PBEsol run on Zr3Ta2C5 (space group C2/m) finished: volume = 11.9 Å³ per atom
MACE-MPA-0 (machine-learned potential) run on Ni7LiCu4 (space group Pmm2) finished: volume = 11.3 Å³ per atom
PBEsol run on RhNi3 (space group P63/mmc) finished: volume = 11.4 Å³ per atom
MACE-MPA-0 (machine-learned potential) run on YNiSiN (space group P4/nmm) finished: volume = 13.8 Å³ per atom
PET-OMAD-S (machine-learned potential) run on Al5GaP5As (space group P1, No. 1) finished: volume = 20.8 Å³ per atom
r²SCAN run on ZrV6Mn2 (space group C2/m) finished: volume = 13.5 Å³ per atom
MS0 run on ordered AgGaSe0.5Te1.5 (space group C2, No. 5) finished: volume = 28.7 Å³ per atom
HSE06 run on ordered Rb0.5K0.5Na0.5Li0.5Te (space group Pmm2, No. 25) finished: volume = 34.1 Å³ per atom
PBEsol run on Ru2PtGa3 (space group Cmmm) finished: volume = 13.7 Å³ per atom
r²SCAN run on intermetallic MoIr3Co2 (space group P-1, No. 2) (remark: doubtful) finished: volume = 13.4 Å³ per atom
PBEsol run on orthorhombic bismuth selenide finished: volume = 27.4 Å³ per atom [experiment: volume = 28.11 Å³/atom (diffraction)]
HSE06+D3 run on In2S5 (indium sulfide) (space group C2/m, No. 12) finished: volume = 24.9 Å³ per atom